First-principles data

tetragonal NbRhIr2 (P4/mmm, tetragonal) by r²SCAN -> volume per atom 14.7 Å^3/atom
K2PdF4 (P4/mmm) by HSE -> computed direct band gap 3.63 eV
Tl3PaS4 (I-43m) by HSE -> computed VBM–CBM gap 1.58 eV
orthorhombic K5AuO2I2 (Pbam, orthorhombic) by r²SCAN -> volume per atom 27.9 Å^3/atom [expt.: volume 27.84 Å³/atom (diffraction)]
Rb2CoSe2 (Ibam) by r2SCAN+rVV10 -> net magnetic moment μ 0.00 μB/atom
trigonal Ni3Zn2Al (P-3m1, trigonal) by r²SCAN -> ρ_calc 7.95 g/cm³, energy above the convex hull of competing phases 9 meV per atom, cohesive energy 3.80 eV atom⁻¹, N(EF) 0.54 per eV per atom
rhombohedral Th2AsI2 (R-3m, rhombohedral) by GGA-PBE -> volume per atom 37.2 Å^3/atom
tetragonal FeF2 (I-42d, tetragonal) by r2SCAN+U -> computed direct band gap 2.33 eV
Rb2KMnF6 (I4/mmm) by r2SCAN+U -> ρ_calc 3.61 g/cm³, energy above the convex hull of competing phases 9 meV per atom
IrVO4 (Cc), pH: 7 by a Pourbaix diagram (r2SCAN+rVV10, with tabulated energies of ions and oxides) -> Pourbaix decomposition energy at pH 7 and 1.23 V 0.16 eV atom⁻¹, atomic fraction lost to dissolution or gas evolution at pH 7 and 1.23 V (excluding O and H) 50 %, V(O-containing solid products)/V(parent) at pH 7, E = 1.23 V 0.5
monoclinic Ag(IO3)2 (P2_1, monoclinic) by r2SCAN+rVV10 -> ρ_calc 5.75 g/cm³, cohesive energy 2.87 eV atom⁻¹
tetragonal Fe2Co5Ga (I4/mmm, tetragonal) by GGA-PBE -> volume per atom 11.6 Å^3/atom